Calculated properties

Calculations on monoclinic AsK3Nb2Se11 [Cc] (on the r2SCAN+rVV10 structure) with LAK yield a computed electronic band gap of 1.61 eV.

With GGA-PBEsol, we obtain for orthorhombic AgRb2S4V [Fddd] a computed electronic band gap of 1.32 eV.

With HSEsol, we obtain for monoclinic B2BaCuO5 [C2] a computed electronic band gap of 3.79 eV.

With evGW0, we obtain for monoclinic Na2O12Se4Zn3 [C2/c] (on the r2SCAN structure) a computed electronic band gap of 6.69 eV.

With G0W0@PBE, we obtain for spinel Ga2O4Zn [Fd-3m] (on the r2SCAN structure) a computed electronic band gap of 4.62 eV.

With B3LYP, we obtain for Bi2MnTe4 [R-3m] (remark: it relaxed far from the starting structure) a computed electronic band gap of 1.62 eV. Experiment gives Bi2MnTe4 (R-3m) a band gap of 0.17 eV (single crystal, 30 K, infrared interband onset).

Calculations on demicheleite-(Br) (BiBrS) (on the r2SCAN+rVV10 structure) with G0W0@r²SCAN yield a computed electronic band gap of 2.88 eV. In the lab, BiBrS (Pnma) shows a band gap of 1.95 eV (experimental value quoted from Springer Materials).

With B3LYP, we obtain for Na2ZnSn2S6 [Fdd2] a computed electronic band gap of 2.99 eV. When it is measured, the band gap is 2.71 eV (orthorhombic).

Calculations on orthorhombic BrSSb [Pnma] (on the r2SCAN+rVV10 structure) with DD-r²SCANH with spin-orbit coupling yield a computed electronic band gap of 2.55 eV. In the lab, it shows a band gap of 2.22 eV.

With HSE06+D3, we obtain for tetragonal Cu2O2Sr [I41/amd] a computed electronic band gap of 3.01 eV. In the lab, it shows an optical gap of 3.3 eV (tetragonal, direct, approximate).

Calculations on In2Te3 [Imm2] (on the r2SCAN+rVV10 structure) with PBEsol-1/2 yield a computed electronic band gap of 0.86 eV. In experiments on In2Te3 (sphalerite, high-temperature, F-43m), the band gap is 1.0 eV (298 K, approximate).

With r²SCANh, we obtain for CdCl2-type Cl2Co [R-3m] a computed electronic band gap of 3.41 eV. As measured, it has an optical gap of 3.35 eV (single crystal, charge-transfer absorption edge).